DFT (r2SCAN) gives Ba$_{2}$CaRuO$_{6}$ (space group Fm$\bar{3}$m, No. 225) a density ρ of 5.85 g cm⁻³, a decomposition energy (negative if stable) of -15 meV per atom, an E$_{coh}$ of 5.38 eV per atom and a DOS(E$_{F}$) of 0.60 per eV per atom. r2SCAN+U gives MnTi2O6 (space group Pbcn) (remark: the magnetic order is undecided) a largest local moment of 2.59 Bohr magnetons, a saturation magnetic polarisation J$_{s}$ of 0.39 T and a min(E$_{non}$-FM) − E$_{FM}$ of 0.0 meV per magnetic atom. r2SCAN+rVV10 predicts that HgZn2SiS5 (space group P1) has a formation energy per atom of -0.70 eV per atom. DFT (r2SCAN) gives La$_{4}$CdGa$_{3}$ (space group Cm, No. 8) a cell volume per atom of 29.1 Å³ per atom. DFT (r2SCAN) predicts that neutral V$_{Ga}$ in Sc$_{8}$Ag$_{4}$Ga$_{3}$Sn (space group Pm$\bar{3}$m, No. 221) has a ΔM$_{tot}$ per vacancy of 0.00 Bohr magnetons. hybrid DFT (HSE06) predicts that Cu$_{2}$CdSnTe$_{2}$Se$_{2}$ (space group Fmm2, No. 42) has a calculated direct band gap of 0.49 eV and a calculated energy gap including spin-orbit interaction of 0.37 eV. DFT (r2SCAN) predicts that CuAu-ordered CuInS2 (space group P-4m2) has a magnetization M of 0.00 μ_B/atom. DFT (r2SCAN) predicts that the (100) surface of Hf2ZrN4 (space group I-42d) (remark: may be polar) has a surface formation energy of 2.04 J/m2. G0W0 from r2SCAN (with r2SCAN's spin-orbit coupling added) gives RbK2BiSe3 (space group P213) a minimum vertical band gap from one-shot GW with spin-orbit coupling of 3.42 eV and a calculated E$_{g}$,dir − E$_{g}$ (G0W0+SOC) of 0.04 eV. DFT (r2SCAN) predicts that Ba$_{5}$Ta$_{4}$O$_{14}$ (space group Amm2, No. 38) has a density ρ of 7.63 g cm⁻³, a decomposition energy (negative if stable) of 65 meV per atom, an E$_{coh}$ of 6.73 eV per atom and a DOS(E$_{F}$) of 0.27 per eV per atom. DFT-PBEsol predicts that CaV$_{3}$Sb$_{4}$ (space group Fmmm, No. 69) has a formation energy per atom of -0.37 eV per atom. DFT (r2SCAN) gives Zr2CO (space group R-3m) a shear modulus G of 121 GPa and a Young's modulus E of 303 GPa. DFT (r2SCAN) predicts that Ca$_{10}$V$_{6}$O$_{25}$ (space group P1, No. 1) has a density ρ of 3.24 g cm⁻³, a decomposition energy (negative if stable) of -14 meV per atom and an E$_{coh}$ of 6.02 eV per atom. DFT (r2SCAN) predicts that the (011) surface of YRhO3 (space group Cmcm) has a surface formation energy of 1.72 J/m2. DFT (r2SCAN) gives La$_{4}$NiN$_{2}$ (space group Cmcm, No. 63) a B$_{0}$ of 56 GPa. DFT (r2SCAN) predicts that Tl$_{2}$Al(BO$_{3}$)$_{3}$ (space group C2/c, No. 15) has a r2SCAN high-frequency relative permittivity of 4.05. hybrid DFT (HSE06) gives Sr$_{3}$AlHO$_{4}$ (space group I4/mcm, No. 140) a calculated direct band gap of 6.06 eV. an estimate of Ce³⁺'s light (PBEsol ΔSCF and a learned potential's force constants) predicts that Cs$_{2}$NaAcH$_{6}$ (space group Fm$\bar{3}$m, No. 225) (remark: in a strongly distorted host) has an estimated Stokes shift for trivalent cerium of 0.46 eV and an estimated bandwidth of each component of the Ce³⁺ emission doublet at 300 K of 386 meV. DFT (r2SCAN) gives the (110) surface of ScRu2Ga (space group Fm-3m) an E$_{vac}$ − E$_{F}$ of 4.31 eV. DFT (r2SCAN) gives NaMg$_{2}$Mo$_{2}$O$_{8}$(OH)·H$_{2}$O (space group Cm, No. 8) an energy gain upon hole self-trapping of 1.35 eV, a depth of the hole polaron level of 2.85 eV and a STH level depth on oxygen of 2.85 eV. hybrid DFT (HSE06) predicts that LaYbTiN3 (space group C2/c) has a calculated band gap E$_{g}$ of 1.29 eV. r2SCAN+rVV10 gives PbCdI4(010) surface (space group P21/c) a surface formation energy of 0.15 J/m2. r2SCAN+rVV10 predicts that Zn2InAsSe2 (space group Pmn21) has a calculated band gap E$_{g}$ of 0.73 eV. When Au (Fm-3m) is measured, the volume is 16.96 Å³/atom (diffraction). DFT (r2SCAN) gives Au (space group P4132) a cell volume per atom of 18.1 Å³ per atom. In experiments on Cs2CrO4 (Pnma), the volume is 20.71 Å³/atom (diffraction). DFT (r2SCAN) predicts that Cs$_{2}$CrO$_{4}$ (dicesium chromate) (space group Pnma, No. 62) has a cell volume per atom of 21.3 Å³ per atom. the study of a molecule's splitting in DFT (r2SCAN, on a path from the gas that only a learned potential relaxed) gives the (01$\bar{1}$8) face of La$_{2}$Y$_{2}$NiBi$_{3}$S (space group R3m, No. 160) (remark: on the Ni side of (01−18)) a kinetic barrier to dissociative adsorption of H$_{2}$ gas with the r2SCAN meta-GGA of 0 eV. DFT (r2SCAN) gives NaMn$_{3}$Ti$_{2}$Ta$_{2}$O$_{12}$ (space group P$\bar{1}$, No. 2) (remark: the magnetic order is undecided) a largest local moment of 4.10 Bohr magnetons, a saturation magnetic polarisation J$_{s}$ of 0.21 T, an absolute value of the spin polarization at E$_{F}$ of 87 % and a min(E$_{non}$-FM) − E$_{FM}$ of -3 meV per magnetic atom. hybrid DFT (HSE06) gives TlIn2AlS4 (space group C2/c) a calculated band gap E$_{g}$ of 2.50 eV. hybrid DFT (HSE06) predicts that CdIn$_{2}$SiP$_{4}$ (space group Pmn2$_{1}$, No. 31) has a magnetization M of 0.00 μ_B/atom. hybrid DFT (HSE06) gives K4Li8Bi3Sb (space group Pm-3m) a magnetization M of 0.00 μ_B/atom. DFT (r2SCAN) gives the (1 1 0) face of TaZn$_{2}$Al (space group P4/mmm, No. 123) a surface formation energy of 2.09 J/m2. When TaC (phase not stated) is measured, the mean surface energy is 1.29 J/m² (1373 K). DFT (r2SCAN) gives the (20$\bar{2}$1) face of TaC (tantalum(IV) carbide) (space group P6$_{3}$/mmc, No. 194) a surface formation energy of 2.53 J/m2.